Computed values

SbTeSe4 (space group C2) by optPBE-vdW (remark: doubtful: it includes the strain energy of another functional's geometry) => formation energy per atom -0.1 eV atom⁻¹
VPtS4 (space group Cm), spins parallel by HSE06+D3(BJ) => largest local spin magnetic moment μ_spin 1.218 μB
C2H2N4O12 (space group P21/c), (010) plane strained biaxially by +2.4% by HSE06+D3(BJ) => theoretical E_gap 6.0 eV
PrTiGe (space group P4/nmm) by PBEsol => unit cell dimension a 4.044 Å, lattice parameter c 7.752 Å, mass density 6.846 g/cm3, average nearest-neighbor distance ⟨dNN⟩ 2.792 Å, minimum first-shell distance around Ti 2.679 Å, largest Ti–ligand distance in the first coordination shell 2.860 Å [observed: a = 4.117, c = 7.872 Å (diffraction)]